Calculated properties

Compound  Symmetry  System  Functional  Remark  Result  experiment
Nb₂W₂MoS₁₀  -  isolated sheet  DFT (r2SCAN)  -  work function 6.00 eV  -
orthorhombic Ag₃Sn  -  (100) surface plane, 4.8 Å film  DFT (r2SCAN)  -  work function 4.36 eV  -
YBi2SbS6  Cm  -  PET-OMAD-S+D3(BJ) (machine-learned potential)  -  average volume per atom 23.6 Å³/atom  -
SnPtS₂Se₂  P3m1  vanadium-for-Sn substitution, 1 in 4  PBE+D3(BJ)  doubtful: the moment doesn't fit the electron count, so bands are partly filled on this k-mesh  total spin magnetic moment of the cell 0.561 Bohr magnetons; maximum local spin moment 0.573 Bohr magnetons  -
GaAlAsSb  R3m  -  DFT (r2SCAN)  -  lattice parameter along the a axis 4.177 angstrom; c 20.54 angstrom  -
FeCo₃B₂  Fmm2  (110) surface plane, 7.3 Å film  DFT (r2SCAN)  doubtful: it includes the strain energy of another functional's geometry  specific surface energy 2.70 J/m^2  -
HfSeS  P3m1  isolated sheet, 1 layer  HSE06@PBE  -  ionization potential 6.18 eV  -
Si₂CGe  Pmn2₁  (100) surface plane, 8.4 Å film  DFT (LDA)  -  ionization potential 5.00 eV  -
NiPtSi  P6̄2m  -  MACE-MPA-0 (machine-learned potential)  -  formation enthalpy -0.56 eV/atom  -
Hf2Zr2P4I3Cl  -  sheet  DFT-PBEsol  -  formation enthalpy -0.92 eV/atom  -
ordered Ga₀.₇₅Al₀.₂₅P₀.₂₅As₀.₇₅  R3m  (112̄0) surface plane, 6.0 Å film  DFT-PBEsol  -  specific surface energy 0.80 J/m^2  -
rhombohedral aluminum carbide  -  (112̄0) surface plane, 5.0 Å film  r2SCAN+D3(BJ)  -  CBM depth below vacuum 4.31 eV  -
ordered Cs₀.₅Rb₀.₅Cl  P3̄m1  -  DFT-PBEsol  -  lattice parameter along the a axis 4.612 angstrom; c 8.169 angstrom; volumetric mass density 3.192 g/cm^3; ⟨dNN⟩ 3.324 angstrom; min. internuclear distance 3.291 angstrom  -
GaNbC₂  P6₃mc  neutral missing Ga atom, 32-atom cell  PW91  doubtful  total spin magnetic moment of the cell 0.147 Bohr magnetons; maximum local spin moment 0.017 Bohr magnetons  -
In₄AlGaN₆  Cm  neutral missing In atom (site 1 of 4), 36-atom cell, from the pure elements  DFT (LDA)  doubtful: it includes the strain energy of another functional's geometry  formation energy 6.45 eV  -
ordered W₀.₅Mo₀.₅Si₂  C2/m  neutral Si on the W site, 36-atom cell  DFT-PBEsol  -  mean density of states in a window of roughly ±0.4 eV centred on EF 0.253 states/eV per atom  -
AgIr₃  Pm3̄m  -  LAK  -  mean density of states in a window of roughly ±0.4 eV centred on EF 1.403 states/eV per atom; mixing energy relative to Ir and Ag in the Fm3̄m structure 508.5 meV per atom  -
HfSe₂ (hafnium diselenide)  -  isolated sheet  DFT-PBE  -  ionization potential 5.56 eV  -
ordered Sn₀.₁₂₅Si₀.₈₇₅  I4̄2m  -  DFT (r2SCAN)  -  lattice parameter along the a axis 5.581 angstrom; c 11.12 angstrom  -
KSrCO₃F  P6̄m2  N-for-O substitution, 1 in 18  DFT-PBEsol  -  theoretical max. energy gap near EF 2.925 eV; theoretical E_LUMO − E_HOMO 1.163 eV  undoped KSrCO3F (P-6m2): optical gap = 6.36 eV (single crystal, UV transmission cut-off wavelength)
ordered Hf₀.₅Ti₀.₅Cl₄  P2  -  PBE+D3(BJ)  -  mean high-frequency relative permittivity 3.540  -
Ti₂ReB₂  P4/mbm  F-for-B substitution, 12.5% F  DFT-PBEsol  -  mean density of states in a window of roughly ±0.4 eV centred on EF 0.374 states/eV per atom  -
IrCu₂Al₃  Cmmm  (010) surface plane, 6.3 Å film  PET-OMat-S (machine-learned potential)  -  specific surface energy 1.15 J/m^2  -
W4Se7Te  P3m1  neutral W vacancy (site 3 of 4), 36-atom cell, from the pure elements  PET-OMat-S (machine-learned potential)  doubtful: it includes the strain energy of another functional's geometry  formation energy 2.51 eV  -